Calculated properties

Experimentally, unstrained ZnCr2Se4 (Fd-3m) has an ordered moment of 3 μB (for Cr, 4.2 K). Calculations on ZnCr$_{2}$Se$_{4}$ (space group Fd$\bar{3}$m) (-2.4% uniaxial strain along [111], other dimensions held) with PBE yield a highest spin moment of any atom of 2.819 μB, a total energy per atom referenced to zero strain of 5.140 meV atom⁻¹ and a uniaxial stress σ (positive in tension) of -2.987 GPa.
Calculations on K2MoCl6 (space group Fm-3m) (+2.25% biaxial strain in the (111) plane) with HSEsol yield a highest spin moment of any atom of 1.745 μB.
Calculations on NaPtVF6 (space group P42nm) with r2SCAN yield a highest spin moment of any atom of 1.860 μB.
When CuGaCr4S8 (F-43m) is measured, the ordered moment is 2.47 μB (for Cr, 2 K, powder neutron diffraction). Calculations on CuGaCr$_{4}$S$_{8}$ (space group F$\bar{4}$3m) with vdW-DF-cx yield a highest spin moment of any atom of 2.997 μB.
With r2SCAN, we obtain for Ru$_{3}$Ge (space group Pm$\bar{3}$m) (remark: doubtful) a highest spin moment of any atom of 0.868 μB.
With PBEsol, we obtain for HfVO$_{4}$ (space group P$\bar{4}$m2) a highest spin moment of any atom of 0.849 μB.
Calculations on PrBiSe$_{2}$Cl$_{2}$ (space group P4mm) with PBE+D3(BJ) yield a highest spin moment of any atom of 1.917 μB.
With PBEsol, we obtain for Mn$_{4}$S$_{2}$TeSe (space group P$\bar{6}$m2) (remark: not the ground state) a highest spin moment of any atom of 3.516 μB.
Calculations on NaLiTiCoO$_{4}$ (space group Cm) with PBE yield a highest spin moment of any atom of 2.541 μB.
Calculations on Cr$_{2}$Te$_{2}$O$_{7}$ (space group Imma) with r2SCAN yield a highest spin moment of any atom of 3.840 μB.
With PBE0, we obtain for GdScO3 (space group P3m1) a highest spin moment of any atom of 6.840 μB.
Calculations on MgAgFeF$_{6}$ (space group P321) with PBE+U yield a highest spin moment of any atom of 4.430 μB.
Calculations on Gd$_{3}$Ru$_{8}$C$_{6}$ (space group Fmmm) with PBE+U yield a highest spin moment of any atom of 6.940 μB.
In experiments on BaMnO3 (P63cm), the ordered moment is 1.31 μB (for Mn, at 1.7 K, by neutron diffraction, on a powder). With LDA+U, we obtain for BaMnO3 (space group P63cm) a highest spin moment of any atom of 2.962 μB.
With PBEsol, we obtain for Li$_{4}$Co$_{3}$OF$_{8}$ (space group Cm) (-1% biaxial strain in the (100) plane) a highest spin moment of any atom of 2.536 μB, a total energy per atom referenced to zero strain of 1.016 meV atom⁻¹ and a mean biaxial stress (tension positive) of -1.753 GPa.
Calculations on VTaO$_{4}$ (space group Cmc2$_{1}$) with r2SCAN yield a highest spin moment of any atom of 1.914 μB.
Calculations on Mg$_{2}$Mn$_{9}$ZnO$_{16}$ (space group C2) with r2SCAN yield a highest spin moment of any atom of 4.420 μB.
With r2SCAN, we obtain for La$_{2}$VFeO$_{6}$ (space group P2$_{1}$/c) a highest spin moment of any atom of 4.020 μB.
With PBE+U, we obtain for CsNiFeF6 (space group Imma) a highest spin moment of any atom of 4.420 μB.
With AM05, we obtain for Mn2BiCl (space group P3m1) (at 6 GPa) a highest spin moment of any atom of 3.678 μB.
Calculations on VPtIn (space group Amm2) with PBE yield a highest spin moment of any atom of 1.850 μB.
Calculations on an atomically thin sheet of TiBr$_{3}$ (-1.5% uniaxial strain along a shortest lattice vector) with r2SCAN yield a highest spin moment of any atom of 0.866 μB.
Calculations on Ba2SrV2O8 (space group R3m) with PBE+U yield a highest spin moment of any atom of 0.000 μB.
Calculations on Mg$_{2}$CoMnO$_{5}$ (space group Ima2) with r2SCAN yield a highest spin moment of any atom of 3.010 μB.
Calculations on KCuCoF$_{5}$ (space group Imma) with PBE+U yield a highest spin moment of any atom of 2.750 μB.
In experiments on Nd2O3 (P-3m1), the ordered moment is 1.87 μB (trigonal A-type, ceramic, for Nd, 0.28 K, neutron powder diffraction). With r2SCAN, we obtain for Nd$_{2}$O$_{3}$ (space group P$\bar{3}$m1) a highest spin moment of any atom of 2.755 μB.
Calculations on Ba$_{3}$MnGaO$_{6}$ (space group R$\bar{3}$c) with r2SCAN yield a highest spin moment of any atom of 3.940 μB.
In the lab, unstrained VOCl (orthorhombic, Pmmn) shows an ordered moment of 1.48 μB (for V, 4 K). With HSE06+D3(BJ), we obtain for VOCl (space group Pmmn) (+0.75% biaxial strain in the (001) plane) a highest spin moment of any atom of 1.539 μB.
With PBE, we obtain for LuCo$_{4}$Ge$_{2}$ (space group P4$_{2}$/mnm) a highest spin moment of any atom of 0.120 μB.
With PBE, we obtain for Lu$_{6}$Cr$_{6}$Mn$_{17}$ (space group Fm$\bar{3}$m) a highest spin moment of any atom of 2.110 μB.
Experiment gives unstrained FeSO4 (orthorhombic, Cmcm) an ordered moment of 4.1 μB (for Fe, 4.2 K). With B3LYP, we obtain for beta-FeSO$_{4}$ (+3% uniaxial strain along [001]) a highest spin moment of any atom of 3.680 μB.
Calculations on Ta$_{6}$Co$_{6}$Ni (space group R$\bar{3}$m) with PBE yield a highest spin moment of any atom of 0.000 μB.